ZnSnEu3Te5 [#160] by r²SCAN => volume 32 Å³/atom
BaCa3Rh6Cu2 [R3m] by MACE-MPA-0 (machine-learned potential) => volume 19 Å³/atom
SrPbGe2O6 [Fm-3m], +1.5% uniaxial strain along [111] by r²SCAN => volume 11 Å³/atom
CuZn3S4 [#215], +2% uniaxial strain along [111] by GGA-PBEsol => volume 19 Å³/atom
Pd6SbTe2 [#107] by GGA-PBEsol => volume 19 Å³/atom
GaNb2C [#166] by r²SCAN => volume 15 Å³/atom
SnNi7 [#187] by SevenNet-0 (machine-learned potential) => volume 12 Å³/atom
PbAu2Ag [#36] by TM => volume 20 Å³/atom
CdAg2SiS2Se2 [#5], +1.6% uniaxial strain along [010] by GGA-PBEsol => volume 23 Å³/atom
AuYOTe [#67] by GGA-PBEsol => volume 20 Å³/atom
Ti2Mg2SrO7 [#8], Cm order with 50% unlike pairs by SevenNet-0 (machine-learned potential) => volume 12 Å³/atom
In3ZnAsSe4 [#1], P1 order with 39% unlike pairs by GGA-PBEsol => volume 27 Å³/atom
zincblende BeTe, +2.4% uniaxial strain along [110] by GAM => volume 24 Å³/atom
CsBiSe2 [#166] by GGA-PBEsol => volume 33 Å³/atom
W6Mo [#12], at 3 GPa by EAM (force field) => volume 16 Å³/atom
CaGe2O5 [#2] by PET-OMat-S+D3(BJ) (machine-learned potential) => volume 12 Å³/atom [experiment: volume 11.35 Å³/atom (diffraction)]
MgHgGe2P4 [I-4], +2.4% uniaxial strain along [001] by HSE => volume 22 Å³/atom
Pd2Si [#194] by r²SCAN => volume 14 Å³/atom [experiment: Pd2Si (P-62m): volume 13.94 Å³/atom (diffraction)]
ordered Mg0.125Zn0.875O [#8] by PET-OMAD-S+D3(BJ) (machine-learned potential) => volume 12 Å³/atom
GaTa2C MAX phase [#194], -1% biaxial strain in the (0001) plane by PET-MAD-S 1.6 (machine-learned potential) => volume 14 Å³/atom
Ga3InBAs5 [#160] by GFN1-xTB (tight binding) => volume 22 Å³/atom
delafossite InCuO2, -1.5% uniaxial strain along [1-100] by r²SCAN => volume 14 Å³/atom [experiment: unstrained InCuO2 (R-3m): volume 13.60 Å³/atom (diffraction)]
Al3RhIr2Zr3 [#189] by r²SCAN+SOC => volume 17 Å³/atom
Fe4MoTa [#164], -1.2% biaxial strain in the (0001) plane by MACE-MPA-0 (machine-learned potential) => volume 13 Å³/atom